Calculated properties

compound & symmetry & system & theory & remark & result & measured \\
\hline
Cu$_4$Pt$_3$Pd$_3$ & P2/m, #10 & 1 + 1 superlattice & r²SCAN & - & calculated energy band gap 0.00 eV & - \\
Al$_2$HgNi$_3$ & P4/mmm, #123 & - & v2-sregTM & - & DOS near E$_F$ (about ±0.4 eV) 0.480 states/eV per atom & - \\
Au$_2$NiSr & R3m, #160 & - & PET-OMat-S (machine-learned potential) & - & bulk elastic modulus 56 GPa & - \\
MnMgSe$_2$ & P4/nmm, #129 & 2 + 2 superlattice & HSE06 & not the ground state & magnetic moment 1.25 μ_B/atom & - \\
CuRh$_4$ & I4/mmm, #139 & - & r²SCAN & - & E$_{form}$ 0.04 eV/atom & - \\
TaHfTeSSe$_2$ & Pm, #6 & 1 + 1 superlattice & HSE06 & - & DOS near E$_F$ (about ±0.4 eV) 0.361 states/eV per atom & - \\
Al$_2$IrCo & P4/mmm, #123 & 1 + 1 superlattice & r²SCAN & - & calculated energy band gap 0.00 eV & - \\
L12 Co$_3$V & - & - & vdW-DF3-opt2 & - & DOS near E$_F$ (about ±0.4 eV) 0.968 states/eV per atom & - \\
Au$_2$Ti & I4/mmm, #139 & - & PBEsol & - & magnetic moment 0.10 μ_B/atom & - \\
SnAg$_2$AsSe$_4$ & P1, #1 & - & PET-OMAD-S (machine-learned potential) & - & mean atomic volume 21.7 Å^3/atom & - \\
Zr$_4$C & Pm-3m, #221 & - & LDA & - & DOS near E$_F$ (about ±0.4 eV) 1.076 states/eV per atom & - \\
pyrite PdSe$_2$ & - & - & LDA & - & calculated energy band gap 0.00 eV & PdSe2 (layered pentagonal, Pbca): band gap 0.49 eV (300 K, photoconductor spectral response) \\
ZnRbP & P6$_3$/mmc, #194 & - & r²SCAN & - & bulk elastic modulus 41 GPa & - \\
ordered Hf$_{0.5}$Ti$_{0.5}$Ge$_2$ & Amm2, #38 & - & PBEsol & - & E$_{form}$ -0.53 eV/atom & - \\
ordered IrSn$_{0.5}$Ge$_{0.5}$ & Pbcm, #57 & 2 + 2 superlattice & SOGGA & - & DOS near E$_F$ (about ±0.4 eV) 0.370 states/eV per atom & - \\
Rh2PtTi4 & R-3m & - & PET-OMat-S (machine-learned potential) & - & E$_{form}$ -0.61 eV/atom & - \\